DFT results

indium oxide (In$_2$O$_3$) in R$\bar{3}$, +5.4% [0001]/[11$\bar{2}$0] shear strain by BLYP+D3(BJ) (remark: doubtful) → hole effective mass m$_h$* harmonically averaged over directions 2.432 m₀
tin silicide (SnSi$_3$) in P$\bar{4}$m2, same cell size and shape as GeSi$_3$ by LDA → bulk modulus K 127 GPa
BiVO2Se2 in Cmmm by PBE → average DOS within approximately ±0.2 eV of the Fermi level 0.547 states/eV per atom, spin polarization ratio near the Fermi energy 29.72 %, maximum local spin moment 0.654 Bohr magnetons
δ-NW in P$\bar{6}$m2 by r2SCAN+rVV10 → mean atomic volume 10.1 Å³ per atom; vs experimental value: volume = 10.23 Å³/atom (diffraction)